Computed values

r²SCAN gives the (10-10) surface of AlB2-type YB$_{2}$ (top layer Y, then B) an electron work function of 2.8 eV.

r²SCAN predicts that the (100) surface of D03 Mn$_{3}$Si (top layer 2 Mn, then MnSi) has an electron work function of 3.8 eV.

r²SCAN predicts that the (101) surface of tetragonal Y$_{5}$Ga$_{3}$ intermetallic in P4/ncc, No. 130 (top layer 2 Y, then Y) has an electron work function of 3.1 eV.

r²SCAN gives the (001) surface of tetragonal calcium iron arsenide CaFe$_{2}$As$_{2}$ in I4/mmm, No. 139 (top layer As, then 2 Fe) an electron work function of 5.5 eV. When it is measured, the work function is 2.7 eV (122-type iron arsenide, (001) face, photoemission spectroscopy).